Calculated properties

According to RPBE, thallium vanadium selenide (Tl3VSe4) (I-43m, #217) has a calculated Eg (direct) of 1.638 eV.

According to PBE, Pb2HfZrO6 (Fm-3m) has a cell volume per atom of 15 Å³ per atom.

At the GFN1-xTB (tight binding) level, In4P3As (Amm2) (+2% uniaxial strain along [001]) shows a ΔE vs. the undeformed cell of 1.439 meV/atom and an applied uniaxial stress (σ > 0 for tension) of 0.872 GPa.

According to r2SCAN, Pt3Au intermetallic (Pm-3m, #221) has an electronic density of states near the Fermi level (within about 0.2 eV) of 0.982 states/eV per atom.

At the PBE level, alpha-cristobalite germania (-0.8% isotropic strain within the (001) plane) shows a cell volume per atom of 16 Å³ per atom. Experimentally, unstrained GeO2 (P42/mnm) has a volume of 9.23 Å³/atom (diffraction).

According to PBEsol, hafnium zirconium titanium nitride (HfZrTiN3) (P3m1, #156) (-1.2% isotropic strain within the (0001) plane) has a calculated band gap Eg of 0.0 eV.

At the PBE level, ordered SnS0.5Se0.5 (R-3m, #166) shows an E − E(Pmm2) of -5.34 meV/atom.

According to LDA, ordered W0.125Mo0.875N (P3m1, #156) ((0001) biaxial strain, ε∥ = +1%, ε⊥ = 0) has an electronic density of states near the Fermi level (within about 0.4 eV) of 0.383 states/eV per atom.

According to PBE+rVV10L, ordered TiS1.5Se0.5 (P3m1, #156) has a formation enthalpy of -1.2 eV/atom.

According to r2SCAN, ordered InP0.5As0.5 (P3m1, #156) (+2% isotropic strain within the (0001) plane) has a calculated Eg (direct) of 0.292 eV.

According to r2SCAN, rock salt lithium chloride (Fm-3m, #225) (-2% isotropic strain within the (001) plane) (remark: doubtful; without LO-TO splitting) has a highest optical phonon frequency at Γ of 285 cm-1. In the lab, LiCl (Fm-3m) shows a highest zone-centre phonon of 201 cm⁻¹ (film, far-infrared transmission).

At the r²SCAN+rVV10 level, Cs2CaH2Cl2 (P4/mmm, #123) (remark: doubtful) shows a directionally averaged hole effective mass (harmonic mean) of 3.443 m0.

According to PBE, w-boron nitride (-0.75% isotropic strain within the (0001) plane) has a cell volume per atom of 6 Å³ per atom. Experimentally, unstrained BN (F-43m) has a volume of 5.91 Å³/atom (diffraction).

According to PW91, Na2Mg2CS (P4mm, #99) (+1.5% isotropic strain within the (001) plane) has a directionally averaged hole effective mass (harmonic mean) of 0.872 m0.

At the PBEsol level, M'-type dysprosium tantalate (-1% isotropic strain within the (010) plane) shows a longest Dy–neighbour distance in the first coordination sphere of 2.525 Å and a (010) out-of-plane strain of 1.030 %.

At the rSCAN level, cobalt nickel silicide (CoNiSi4) (I41/amd, #141) (-0.8% strain applied along the [110] axis) shows an electronic density of states near the Fermi level (within about 0.4 eV) of 0.180 states/eV per atom.

At the PBEsol level, AuCu3-type ScIn3 (Pm-3m) (-2% biaxial strain in the (001) plane) shows an electronic density of states near the Fermi level (within about 0.2 eV) of 0.488 states/eV per atom, a Fermi velocity averaged over the Fermi surface of 5.808 10⁵ m/s, a ΔE vs. the undeformed cell of 7.904 meV/atom and a mean biaxial stress (tension positive) of -2.538 GPa.

According to PBEsol, hafnium germanate (HfGeO4) (P2/c, #13) (with the lattice vectors of HfTiO4) has a calculated band gap Eg of 3.2 eV.

According to PBE, strontium magnesium vanadium oxide (SrMgVO4) (I4mm, #107) (pressurized to 10 GPa) has a cell volume per atom of 11 Å³ per atom.

According to r²SCAN+D3(BJ), ordered InSe0.25S0.75 (P-3m1, #164) (ordered, space group P-3m1, 0% unlike pairs) has a relative energy E_rel (reference: P3m1 ordering) of -0.259 meV/atom.

According to PBEsol, LiYSi2O6 (P4/mmm) (at 4 GPa) has an a-axis length of 3.503 Å, a c-axis length of 7.143 Å, a volumetric mass density of 4.699 g/cc, a mean nearest-neighbour (NN) spacing of 1.890 Å and an average Li-site bond length (12 nearest neighbors) of 2.533 Å.

According to Stillinger-Weber (force field), wurtzite GaN (P63mc) (+1.5% biaxial strain in the (11-20) plane) has a cell volume per atom of 12 Å³ per atom. When unstrained GaN (P63mc) is measured, the volume is 11.52 Å³/atom (diffraction).

At the MACE-MPA-0+D3(BJ) (machine-learned potential) level, calcium scandium niobium oxide (Ca2ScNbO6) (Pmm2, #25) (remark: without LO-TO splitting) shows a highest optical phonon frequency at Γ of 786 cm-1.

At the HSE06@PBE level, ordered Mg0.5Cd0.25Zn0.25O (P3m1, #156) (+1.2% isotropic strain within the (11-20) plane) shows a calculated band gap Eg of 2.1 eV.

According to PBE, Fe2Pt3Ni3 intermetallic (Pmm2, #25) (+1.6% isotropic strain within the (001) plane) has a magnetic moment of 1.2 Bohr magnetons per atom.

According to PBE, VMoC2 (P4/mmm) has a volumetric mass density of 7.253 g/cc, a mean nearest-neighbour (NN) spacing of 2.134 Å, an a-axis length of 3.028 Å, a c-axis length of 4.267 Å and an average Mo-site bond length (6 nearest neighbors) of 2.139 Å.

At the LDA level, cadmium tin oxide (CdSn5O6) (Pmm2, #25) (-1.5% isotropic strain within the (001) plane) (remark: doubtful) shows an electronic density of states near the Fermi level (within about 0.4 eV) of 0.129 states/eV per atom.

According to PBE, titanium tungsten nitride (TiWN2) (P4/mmm, #123) has an electronic density of states near the Fermi level (within about 0.2 eV) of 0.506 states/eV per atom.

According to LAK, HfSnSi2O8 (I-4m2, #119) (remark: doubtful: it includes the strain energy of another functional's geometry) has a formation enthalpy of -3.0 eV/atom.

At the PBEsol level, Co6Ag intermetallic (P-3m1, #164) shows a cell volume per atom of 11 Å³ per atom.

According to LDA, θ-dinickel silicide (pressurized to 6 GPa) has an electronic density of states near the Fermi level (within about 0.2 eV) of 0.529 states/eV per atom.

According to PBEsol, gold nickel palladium germanide (AuNiPdGe) (P3m1, #156) has a calculated band gap Eg of 0.0 eV.